At the PET-MAD-S 1.6 (machine-learned potential) level, rhombohedral ZrSiC2 (R3m) (+1.6% uniaxial strain along [0001]) shows a volume of 13.5 Å³/atom. According to PBE, orthorhombic InGaN2 (Pmn21) (+1% biaxial strain in the (001) plane) (remark: doubtful: the gap is so narrow that the bands may be inverted) has an electron effective mass of 0.05 m_e. According to rigid-ion Morse (force field), orthorhombic Ba3Ti2SnO9 (Cmmm) (+2.25% shear strain between [010] and [100]) has an energy relative to the unstrained cell of 1.181 meV/atom and a shear stress of 1.274 GPa. At the r²SCAN level, monoclinic Ga3PAs2 (Cc) shows a calculated band gap of 1.39 eV. At the PBEsol level, cubic vanadium carbide (at 3 GPa) (remark: without LO-TO splitting) shows a highest zone-center phonon of 579 cm-1. At the vdW-DF level, trigonal Au5CuSn6 (P-3m1) shows a calculated band gap of 0.00 eV. According to PET-OMat-S (machine-learned potential), trigonal HfZr2S6 (P-3m1) (at 2 GPa) has a volume of 18.8 Å³/atom. At the LDA level, MgZnO2 (P3m1) (+3% biaxial strain in the (11-20) plane, other dimensions held) (remark: without LO-TO splitting) shows a highest zone-center phonon of 523 cm-1. At the PBE level, rhombohedral Li2TaNbO6 (R3) (+2.25% biaxial strain in the (11-20) plane, other dimensions held) shows a hole mass (harmonic mean over directions) of 1.983 m_e. According to MACE-MPA-0 (machine-learned potential), CoMo2 (Fmmm) has a volume of 13.9 Å³/atom. According to LDA, monoclinic Na2CdSnSe4 (C2/m) (-2.25% biaxial strain in the (010) plane) has an energy relative to the unstrained cell of 6.344 meV/atom and a mean in-plane stress, positive in tension of -2.039 GPa. At the MACE-MPA-0 (machine-learned potential) level, KBiZrTiO6 (Cm) shows a bulk modulus of 62 GPa. At the PBEsol level, tetragonal In2SbAs (P-4m2) shows a density of 5.642 g/cm³, a mean distance to the nearest neighbour of 2.702 Å, a lattice constant a of 4.461 Å, a lattice constant c of 6.304 Å and a mean distance from the Sb site to its 4 nearest neighbours of 2.793 Å. At the PBEsol level, Al3P2As (Cm) shows a volume of 21.2 Å³/atom. At the PBEsol level, anatase hafnium oxide shows a lattice constant a of 3.973 Å, a lattice constant c of 10.46 Å, a density of 8.467 g/cm³, a mean distance to the nearest neighbour of 2.048 Å, a shortest distance from O to its first shell of neighbours of 2.048 Å and a longest distance from O to its first shell of neighbours of 2.117 Å. Experiment gives HfO2 (tetragonal, P42/nmc) a density of 10.1 g/cm³. According to PBE, monoclinic Zn4SbB3O10 (Cm) (+3% uniaxial strain along [100]) has a longest distance from B to its first shell of neighbours of 1.398 Å and a mean transverse strain of -0.930 %. According to r²SCAN, hexagonal YMn3Nb3Ge6 (P6mm) (-0.8% biaxial strain in the (0001) plane) has a magnetic moment of 0.53 μB/atom. At the GLLB-SC level, orthorhombic thallium chloride (TlCl) (Cmcm) shows an electron effective mass of 0.33 m_e. Experimentally, TlCl (Pm-3m) has an electron mass of 0.56 m_e (polaron mass, cyclotron resonance). According to PBEsol, InAl5N5As (P3m1) has a density of states within about 0.4 eV of the Fermi level of 0.126 states/eV per atom, a shear modulus (Hill average) of 53.11 GPa, a Young's modulus (Hill average) of 141.2 GPa, an elastic constant C11 of 222.6 GPa, an elastic constant C12 of 82.58 GPa and an elastic constant C13 of 111.3 GPa. At the AM05 level, ZrN (P63/mmc) (+1% uniaxial strain along [0001], other dimensions held) shows a density of states within about 0.2 eV of the Fermi level of 0.275 states/eV per atom. According to r²SCAN, tetragonal Sr2TiRuO6 (I4/m) has a volume of 12.1 Å³/atom. According to PBE, a 2D form of tungsten disulfide (WS2) (+2% uniaxial strain in its plane, at right angles to a shortest lattice vector, other dimensions held) (remark: without LO-TO splitting) has a highest zone-center phonon of 423 cm-1. According to LDA, rhombohedral germanium monosulfide (GeS) (R3m) has a volume of 18.9 Å³/atom. Experimentally, GeS (Pnma) has a volume of 20.48 Å³/atom (diffraction). At the SevenNet-0+D3(BJ) (machine-learned potential) level, double perovskite Ba2ScNbO6 shows a shear modulus (Hill average) of 85.14 GPa, a Young's modulus (Hill average) of 213.8 GPa, a Poisson's ratio (Hill average) of 0.255, a longitudinal speed of sound in a polycrystal of 6.600 km/s, a transverse speed of sound in a polycrystal of 3.783 km/s and an elastic Debye temperature of 516.7 K. According to PBEsol, rhombohedral Zn3InGaO6 (R3m) (+3.6% uniaxial strain along [1-100]) has a hole mass (harmonic mean over directions) of 0.917 m_e, an energy relative to the unstrained cell of 6.735 meV/atom and a uniaxial stress, positive in tension of 5.199 GPa. At the PET-MAD-S 1.6+D3(BJ) (machine-learned potential) level, monoclinic Br2Cl3F3 (Cm) (-3.6% uniaxial strain along [010]) shows an energy relative to the unstrained cell of 1.711 meV/atom and a uniaxial stress, positive in tension of -0.759 GPa. At the r2SCAN+rVV10 level, ZrSiTe (P4/nmm) (-2% uniaxial strain along [110]) (remark: doubtful: it relaxed to a cell whose proportions differ from the given one's by over 8%) shows a volume of 22.3 Å³/atom. In the lab, unstrained ZrSiTe (P4/nmm) shows a volume of 21.58 Å³/atom (diffraction). According to PBE, Mn3GaN (Pm-3m) (+1.6% biaxial strain in the (001) plane) has a magnetic moment of 0.58 μB/atom. According to PBE, a 2D form of bismuth sulfobromide (BiSBr) (-0.75% biaxial strain in its plane) (remark: doubtful: the k-points may have missed a band edge, or a crossing of bands) has an ionization potential of 6.66 eV. At the PBE level, monoclinic AgCuMn2As2 (Pm) (+0.75% uniaxial strain along [100]) shows a magnetic moment of 0.00 μB/atom. According to r²SCAN, tetragonal lead iron tantalate (Pb2FeTaO6) (P4/mmm) (+2.4% biaxial strain in the (001) plane) (remark: not the ground state) has a magnetic moment of 0.50 μB/atom. According to r²SCAN, a sheet of H2CdO2 (+2% biaxial strain in its plane) (remark: without LO-TO splitting) has a highest zone-center phonon of 3850 cm-1.